[HSE06@PBE] Cd3Se2Te in Cmc2_1: calculated E_gap = 0.9 eV
[r²SCAN] MoRu2Al in Fm-3m, Si substituting for Al, 1 in 8: DOS within ~0.4 eV of EF = 0.748 states/eV per atom
[r²SCAN] Cs2ZrCl6 in Fm-3m: average volume per atom = 32 Å³/atom; vs experiment: volume = 31.50 Å³/atom (diffraction)
[LDA] InGaAlP3 in Cm, (010) surface, 7.9 Å film: calculated E_gap = 1.3 eV
[HSE06@PBE] chalcopyrite MgSiP2 in I-42d, (110) surface, 16.2 Å film: calculated smallest direct gap = 1.907 eV; vs experiment: bulk MgSiP2 (chalcopyrite, I-42d): band gap = 2.03 eV (298 K, pseudodirect, E perpendicular to c, photoconductivity)
[PBE] Mg4SSeTe2 in Pm, Bi replacing Se, 1 in 4: a-axis lattice constant = 7.637 Å, unit-cell parameter b = 4.402 Å, c = 7.630 Å, ⟨d⟩ from the doped site to its 4 NNs = 2.885 Å, relative change in volume per atom = 1.973 %
[r2SCAN+D3(BJ)] MoTiS3Se in P3m1: a-axis lattice constant = 3.275 Å, c = 12.35 Å
[PBEsol] Co in Im-3m: magnetization M = 1.7 μ_B/atom; vs experiment: saturation moment per atom = 1.41 μB (bcc)
[LDA] ScGe2SbSe5 in P3m1: harmonic average of the effective mass of holes over crystal directions = 1.119 m_e
[PBE] GeSi2C2Sn in P3m1, neutral Ge vacancy, 24-atom cell: average outward displacement of the defect's nearest neighbors = -0.435 Å, greatest distance moved by any host atom = 0.483 Å
[PBE] InGaPAs in R3m, Sn substituting for P (next to 1 Ga and 3 In), 1 in 8: energy of substitution = 1.8 eV
[PBEsol] Ru4GeSi3 in R3, neutral Ge vacancy, 32-atom cell, from the pure elements: energy of formation = 2.6 eV
[PET-OMAD-S (machine-learned potential)] CuPt-ordered AlGaAs2(11-20) surface, 8.0 Å film: surface energy γ = 0.7 J m-2
[MACE-MPA-0 (machine-learned potential)] minrecordite (ZnCaC2O6): average volume per atom = 11 Å³/atom
[PBEsol] Zr4VC5 in R-3m, B substituting for C (site 2 of 3), 6.67% B: a-axis lattice constant = 3.244 Å, c = 39.46 Å, ⟨d⟩ from the doped site to its 6 NNs = 2.365 Å, relative change in volume per atom = 0.655 %
[PBEsol] SnCa(010) surface in Cmcm, 16.9 Å film: calculated E_gap = 0.0 eV